According to MACE-MPA-0 (machine-learned potential), TaNbMo3Mn [R3m] has a Hill shear modulus of 66.77 GPa, a Young's modulus (Voigt–Reuss–Hill average) of 179.4 GPa, an elastic stiffness coefficient c11 of 316.3 GPa, an elastic stiffness coefficient c12 of 165.0 GPa, an elastic stiffness coefficient c13 of 125.2 GPa and an elastic stiffness coefficient c33 of 270.3 GPa.
At the DFT-r2SCAN level, ordered Mo0.5W0.5O3 [P4/mmm] shows a Hill shear modulus of 130.4 GPa, a Young's modulus (Voigt–Reuss–Hill average) of 331.9 GPa, an elastic stiffness coefficient c11 of 411.6 GPa, an elastic stiffness coefficient c12 of 267.4 GPa and an elastic stiffness coefficient c13 of 50.13 GPa.
According to PET-OMat-S (machine-learned potential), ScFeO3 [R3c] has a Hill shear modulus of 76.23 GPa, a Young's modulus (Voigt–Reuss–Hill average) of 199.0 GPa, an elastic stiffness coefficient c11 of 298.4 GPa, an elastic stiffness coefficient c12 of 145.8 GPa, an elastic stiffness coefficient c13 of 110.1 GPa and an elastic stiffness coefficient c33 of 228.0 GPa.
At the PET-OMat-S (machine-learned potential) level, Sn2HfGeN4 [Cm] shows a Hill shear modulus of 44.16 GPa, a Young's modulus (Voigt–Reuss–Hill average) of 112.6 GPa, a VRH Poisson's ratio of 0.274, a polycrystalline longitudinal sound velocity of 4.465 km/s, a polycrystalline shear wave velocity of 2.490 km/s and a Debye temperature from elastic wave velocities of 328.5 K.
According to PET-OMat-S (machine-learned potential), GeVCSn [P3m1] (remark: not the ground state) has a Hill shear modulus of 15.11 GPa, a Young's modulus (Voigt–Reuss–Hill average) of 42.17 GPa, an elastic stiffness coefficient c11 of 81.88 GPa, an elastic stiffness coefficient c12 of 47.31 GPa, an elastic stiffness coefficient c13 of 82.77 GPa and an elastic stiffness coefficient c33 of 133.4 GPa.
According to PET-OMat-S (machine-learned potential), ordered ScAl0.5Ga0.5O3 [R3] has a Hill shear modulus of 86.38 GPa, a Young's modulus (Voigt–Reuss–Hill average) of 224.8 GPa, an elastic stiffness coefficient c11 of 330.8 GPa, an elastic stiffness coefficient c12 of 157.0 GPa, an elastic stiffness coefficient c13 of 110.9 GPa and an elastic stiffness coefficient c33 of 290.7 GPa.
According to SevenNet-l3i5 (machine-learned potential), VGeGa [Fdd2] has a Hill shear modulus of 55.63 GPa, a Young's modulus (Voigt–Reuss–Hill average) of 148.8 GPa, a VRH Poisson's ratio of 0.337, a polycrystalline longitudinal sound velocity of 5.580 km/s, a polycrystalline shear wave velocity of 2.767 km/s and a Debye temperature from elastic wave velocities of 377.2 K.
According to MACE-MPA-0+D3(BJ) (machine-learned potential), Ti2N2O [Cmc2_1] has a Hill shear modulus of 23.39 GPa, a Young's modulus (Voigt–Reuss–Hill average) of 55.81 GPa, a VRH Poisson's ratio of 0.193, a polycrystalline longitudinal sound velocity of 4.602 km/s, a polycrystalline shear wave velocity of 2.839 km/s and a Debye temperature from elastic wave velocities of 370.1 K.
At the PET-OMAD-S (machine-learned potential) level, GaAlPSb [R3m] shows a Hill shear modulus of 29.38 GPa, a Young's modulus (Voigt–Reuss–Hill average) of 75.82 GPa, an elastic stiffness coefficient c11 of 98.73 GPa, an elastic stiffness coefficient c12 of 37.80 GPa, an elastic stiffness coefficient c13 of 38.26 GPa and an elastic stiffness coefficient c33 of 118.0 GPa.
According to MACE-MPA-0 (machine-learned potential), Zn2Mn3O5 [I4/mmm] has a Hill shear modulus of 53.11 GPa, a Young's modulus (Voigt–Reuss–Hill average) of 143.9 GPa, an elastic stiffness coefficient c11 of 247.4 GPa, an elastic stiffness coefficient c12 of 99.49 GPa, an elastic stiffness coefficient c13 of 142.8 GPa and an elastic stiffness coefficient c33 of 216.6 GPa.
At the PET-OMat-S (machine-learned potential) level, Ti8Al2C3N3 [P3m1] shows a Hill shear modulus of 128.7 GPa, a Young's modulus (Voigt–Reuss–Hill average) of 311.2 GPa, an elastic stiffness coefficient c11 of 357.2 GPa, an elastic stiffness coefficient c12 of 93.02 GPa, an elastic stiffness coefficient c13 of 92.68 GPa and an elastic stiffness coefficient c33 of 332.5 GPa.
According to DFT-PBEsol, rock-salt SnS has a Hill shear modulus of 33.70 GPa, a Young's modulus (Voigt–Reuss–Hill average) of 85.64 GPa, an elastic stiffness coefficient c11 of 157.2 GPa, an elastic stiffness coefficient c12 of 14.78 GPa, an elastic stiffness coefficient c44 of 19.35 GPa and a VRH Poisson's ratio of 0.271. In the lab, SnS (Pnma) shows a shear modulus of 23.1 GPa (at room temperature, from the speeds of sound, on a sintered polycrystal), a Young's modulus of 39.6 GPa (ultrasonic pulse echo) and a Poisson's ratio of 0.37 (ultrasonic pulse echo).
At the MACE-MPA-0+D3(BJ) (machine-learned potential) level, Al2SnO5 [Pnma] shows a Hill shear modulus of 58.94 GPa, a Young's modulus (Voigt–Reuss–Hill average) of 152.5 GPa, a VRH Poisson's ratio of 0.293, a polycrystalline longitudinal sound velocity of 6.748 km/s, a polycrystalline shear wave velocity of 3.649 km/s and a Debye temperature from elastic wave velocities of 531.8 K.
At the EAM (force field) level, Pt [Fm-3m] shows a Hill shear modulus of 62.08 GPa, a Young's modulus (Voigt–Reuss–Hill average) of 173.4 GPa, an elastic stiffness coefficient c11 of 341.7 GPa, an elastic stiffness coefficient c12 of 249.9 GPa and an elastic stiffness coefficient c44 of 76.02 GPa. In the lab, it shows a shear modulus of 62 GPa, a Young's modulus of 168 GPa (293 K), a C11 of 346.7 GPa (cubic, single crystal), a C12 of 251 GPa (cubic, single crystal, 298 K) and a C44 of 76.5 GPa (fcc).
According to PET-MAD-S 1.6+D3(BJ) (machine-learned potential), TaSbO5 [Pm] has a Hill shear modulus of 67.80 GPa, a Young's modulus (Voigt–Reuss–Hill average) of 182.4 GPa, a VRH Poisson's ratio of 0.345, a polycrystalline longitudinal sound velocity of 6.564 km/s, a polycrystalline shear wave velocity of 3.192 km/s and a Debye temperature from elastic wave velocities of 446.9 K.
According to PET-OMat-S (machine-learned potential), TaWCo4 [F-43m] has a Hill shear modulus of 118.6 GPa, a Young's modulus (Voigt–Reuss–Hill average) of 304.0 GPa, an elastic stiffness coefficient c11 of 368.2 GPa, an elastic stiffness coefficient c12 of 163.9 GPa, an elastic stiffness coefficient c44 of 131.1 GPa and a VRH Poisson's ratio of 0.282.
According to PET-OMat-S (machine-learned potential), Mn3NiN [P4/mmm] has a Hill shear modulus of 68.65 GPa, a Young's modulus (Voigt–Reuss–Hill average) of 178.4 GPa, an elastic stiffness coefficient c11 of 279.5 GPa, an elastic stiffness coefficient c12 of 99.47 GPa, an elastic stiffness coefficient c13 of 89.55 GPa and an elastic stiffness coefficient c33 of 225.0 GPa.
According to AM05, rock-salt ZnO (remark: doubtful: the result may have an error that comes from the set-up or the analysis) has a Hill shear modulus of 67.06 GPa, a Young's modulus (Voigt–Reuss–Hill average) of 177.1 GPa, an elastic stiffness coefficient c11 of 267.6 GPa, an elastic stiffness coefficient c12 of 118.9 GPa, an elastic stiffness coefficient c13 of 111.8 GPa and an elastic stiffness coefficient c33 of 260.2 GPa. When ZnO (P63mc) is measured, the shear modulus is 45.6 GPa (ceramic, pore-free) and the Young's modulus is 120 GPa (303 K).
According to DFT (LDA), ScCu2InO4 [P-3m1] has a Hill shear modulus of 42.77 GPa, a Young's modulus (Voigt–Reuss–Hill average) of 117.5 GPa, an elastic stiffness coefficient c11 of 210.2 GPa, an elastic stiffness coefficient c12 of 83.00 GPa and an elastic stiffness coefficient c13 of 121.9 GPa.
According to MACE-MPA-0 (machine-learned potential), Na2Zn [I4/mcm] (remark: doubtful: it relaxed to a cell whose proportions differ from the given one's by over 8%) has a Hill shear modulus of 7.33 GPa, a Young's modulus (Voigt–Reuss–Hill average) of 18.71 GPa, an elastic stiffness coefficient c11 of 19.22 GPa, an elastic stiffness coefficient c12 of 12.02 GPa, an elastic stiffness coefficient c13 of 8.93 GPa and an elastic stiffness coefficient c33 of 27.96 GPa.
At the SevenNet-l3i5 (machine-learned potential) level, ZrTaC [P3m1] (remark: doubtful: the cell is unstable against strain in DFT) shows a Hill shear modulus of 73.77 GPa, a Young's modulus (Voigt–Reuss–Hill average) of 194.6 GPa, an elastic stiffness coefficient c11 of 303.2 GPa, an elastic stiffness coefficient c12 of 114.9 GPa, an elastic stiffness coefficient c13 of 120.2 GPa and an elastic stiffness coefficient c33 of 292.2 GPa.
At the MACE-MPA-0 (machine-learned potential) level, NaIn2 [I4/mmm] shows a Hill shear modulus of 9.06 GPa, a Young's modulus (Voigt–Reuss–Hill average) of 24.01 GPa, an elastic stiffness coefficient c11 of 35.84 GPa, an elastic stiffness coefficient c12 of 14.05 GPa, an elastic stiffness coefficient c13 of 18.45 GPa and an elastic stiffness coefficient c33 of 33.05 GPa.
At the PET-OMat-S (machine-learned potential) level, Mg2NiCd2Zn [F222] shows a Hill shear modulus of 20.91 GPa, a Young's modulus (Voigt–Reuss–Hill average) of 56.38 GPa, a VRH Poisson's ratio of 0.348, a polycrystalline longitudinal sound velocity of 3.873 km/s, a polycrystalline shear wave velocity of 1.869 km/s and a Debye temperature from elastic wave velocities of 237.0 K.
According to MACE-MPA-0 (machine-learned potential), Zr5C2O3 [R-3m] has a Hill shear modulus of 85.57 GPa, a Young's modulus (Voigt–Reuss–Hill average) of 227.7 GPa, an elastic stiffness coefficient c11 of 369.2 GPa, an elastic stiffness coefficient c12 of 179.3 GPa, an elastic stiffness coefficient c13 of 160.4 GPa and an elastic stiffness coefficient c33 of 295.1 GPa.